First-principles data

SevenNet-l3i5 (machine-learned potential) gives magnesium monoxide [Pm3̄n, no. 223] a volume of 15.0 Å³/atom. In the lab, MgO (Fm-3m) shows a volume of 9.34 Å³/atom (300 K, diffraction).

MACE-MPA-0 (machine-learned potential) gives YAl₄N₅ [C2/m, no. 12] a volume of 10.3 Å³/atom.

PBE+D3(BJ) gives HfVS₄ [P3̄m1, no. 164] a volume of 18.9 Å³/atom.

PET-MAD-S 1.6 (machine-learned potential) gives NbAl [R3̄m, no. 166] a volume of 17.0 Å³/atom.

PBE predicts that TiNb2MoN4 [P3m1] has a volume of 10.4 Å³/atom.

PET-OMat-S (machine-learned potential) predicts that LiMg6MnO8 [P4/mmm] (-1% biaxial strain in the (100) plane) has a volume of 9.5 Å³/atom.

r2SCAN gives IrCu [R3̄m, no. 166] a volume of 13.2 Å³/atom.

PET-MAD-S 1.6 (machine-learned potential) predicts that Sc₃RuC₄ [Immm, no. 71] ((001) in-plane biaxial strain of -3%) has a volume of 11.0 Å³/atom. As measured, unstrained Sc3RuC4 (Immm) has a volume of 11.51 Å³/atom (293 K, diffraction).

SevenNet-l3i5 (machine-learned potential) predicts that PbSi₅N₈ [R3̄m, no. 166] ((0001) in-plane biaxial strain of +0.75%) has a volume of 9.8 Å³/atom.

PBE gives GaAl₂N₃ [P3m1, no. 156] ((0001) in-plane biaxial strain of -0.5%) a volume of 10.9 Å³/atom.

PBEsol gives AgGa [R3̄m, no. 166] a volume of 16.6 Å³/atom. As measured, AgGa (Pm-3m) has a volume of 15.94 Å³/atom (diffraction).

rigid-ion Morse (force field) gives Sr₂ZrSnO₆ [Pmm2, no. 25] (remark: doubtful) a volume of 14.0 Å³/atom.